First-principles data

Compound  Symmetry  System  Theory  Remark  Result  lab value
SrAu4As4  I4/m  -  PET-MAD-S 1.6 (machine-learned potential)  -  lowest optical phonon frequency at Γ (imaginary shown as negative) 47.50 cm^-1  -
CsRbWO4  I-4  -  r2SCAN+rVV10  doubtful  hole effective mass (harmonic mean over directions) 7.714 m0  -
1T-SnSe2  P-3m1  -  MACE-MPA-0 (machine-learned potential)  doubtful: it includes the strain energy of another functional's geometry  ΔH_f -0.35 eV per atom  formation enthalpy = -120 kJ/mol (298 K, thermochemical tables)
Hf2TiCrN4  Pmm2  +0.8% equibiaxial strain in (100)  PBEsol  doubtful: the k-mesh, or the interpolation on it, may be too coarse  magnetization M 0.25 μB/atom  -
MgCo2AsP  Fmm2  Fmm2 order  r2SCAN  -  magnetization M 0.24 μB/atom  -
Li2BaSiSe4  I-42m  -  HSEsol  -  computed band gap E_g 2.76 eV  band gap = 2.47 eV (tetragonal)
Sc4InGaC2  R-3m  -  r2SCAN  -  N(E) within ~0.2 eV of E_F 0.432 states/eV per atom  -
KMnBr6  R-3  -  PBEsol+DMFT  -  maximum long-time d-shell magnetic moment in the paramagnetic phase 3.341 μ_B; largest instantaneous d-shell moment m_inst 3.559 μ_B  -
C4H12F2CuN20  P4nc  -  HSE06+D3(BJ)  without LO-TO splitting  highest Γ-point phonon frequency 3601 cm^-1  -
MgPb3SnTe5  R3m  ordered R3m structure with 7% unlike-atom pairs  MACE-MPA-0 (machine-learned potential)  -  mean atomic volume 33.2 Å³/atom  -
La2RhCuB2N2  P-4m2  -  r2SCAN  -  elastic constant C33 246.3 GPa; elastic constant C44 69.11 GPa; Poisson's ratio (Voigt–Reuss–Hill average) 0.308; longitudinal sound velocity v_l (polycrystalline) 5.775 km s⁻¹; isotropic aggregate V_S 3.043 km s⁻¹; Debye temperature from elastic constants 422.7 K  -
Ba5Mn5O13  P4/m  -  r2SCAN+rVV10  doubtful: it includes the strain energy of another functional's geometry  ΔH_f -2.63 eV per atom  -
Sc2In2P3F3  C2  +3% [010] uniaxial strain  GW (G0W0 from PBE)  -  computed minimum direct energy gap 1.453 eV  -
Y4Co4InGa  C2  FM  r2SCAN  -  unit-cell parameter a 9.492 Å; b 5.426 Å; cell length c 7.720 Å; theoretical density 6.703 g/cm³; mean distance to the closest neighbouring atom 2.563 Å; β angle of the conventional unit cell 104.8 °  -
TiPt2S3Se3  R3  -  r2SCAN+rVV10  -  hole effective mass (harmonic mean over directions) 1.151 m0  -
TaRu4Al3  Cmmm  -  PET-MAD-S 1.6 (machine-learned potential)  -  Voigt–Reuss–Hill shear modulus 115.3 GPa; polycrystalline Young's modulus (Hill) 291.0 GPa; Poisson's ratio (Voigt–Reuss–Hill average) 0.262; longitudinal sound velocity v_l (polycrystalline) 6.001 km s⁻¹; isotropic aggregate V_S 3.408 km s⁻¹; Debye temperature from elastic constants 468.9 K  -
CsTlIn2Cl4  P2/m  fixed RbTlIn2Cl4 cell  HSE06  -  computed minimum direct energy gap 2.806 eV  -
Au4Ag3CdIn  P-1  ordered P-1 structure with 100% unlike-atom pairs  HSE06  -  N(E) within ~0.4 eV of E_F 0.236 states/eV per atom  -
TiCuPt3Al  Amm2  -  SOGGA  -  N(E) within ~0.2 eV of E_F 0.591 states/eV per atom  -
ferroelectric LiTaO3  R3c  +2% uniaxial strain along [1-100]  HSE06+BSE  -  lowest direct exciton binding energy 0.517 eV; index of refraction at 589 nm (excitons included) 2.293  unstrained LiTaO3 (R3c): refractive index = 2.14 (single crystal)
ThCuNO  P4/nmm  -  BEEF-vdW  -  optical absorption threshold at 10 per micron 2.448 eV; 589 nm reflectivity 30.85 %; refractive index at 589 nm 3.477; optical extinction coefficient at a wavelength of 589 nm 0.268; refractive index at 193 nm 1.816; optical extinction coefficient at a wavelength of 193 nm 1.899  -
LaRhSi2  Cmcm  -  MACE-MPA-0 (machine-learned potential)  -  mean atomic volume 19.5 Å³/atom  -
Na5HF4  C2/m  +0.5% biaxial strain in the (010) plane  PBEsol  -  mean atomic volume 12.7 Å³/atom  -
δ′-dititanium nitride  -  -1.2% [001] uniaxial strain  r2SCAN  -  N(E) within ~0.2 eV of E_F 0.443 states/eV per atom; elastic strain energy 1.719 meV per atom; uniaxial stress (+ tensile, − compressive) -3.336 GPa  -